First-principles data

crystal  space group  system  theory  result  expt.
demicheleite-(I) (BiSI)  Pnma  (010) surface, 8.3 Å film  PBE+D3  CBM depth below vacuum 3.66 eV  BiSI (Pnma): electron affinity 4.3 eV (film, nanostructure, UPS ionisation energy minus optical gap)
AuCu₃Sn₄  P3̄m1, trigonal  (101̄0) face, thickness t = 7.2 Å  DFT (r2SCAN)  E_surf 0.82 J/m²  -
ordered Hf₀.₅Ti₀.₅N  P2/m, monoclinic  neutral vacancy on the N sublattice (VN) (site 2 of 4), periodic cell with 24 atoms  DFT (PBEsol)  near-Fermi-level density of states (DOS, window half-width ≈ 0.4 eV) 0.381 states/eV per atom  -
Co₃NiH₄  Pm3̄m, cubic  -  LDA (VWN)  magnetic moment 0.42 μ_B/atom  -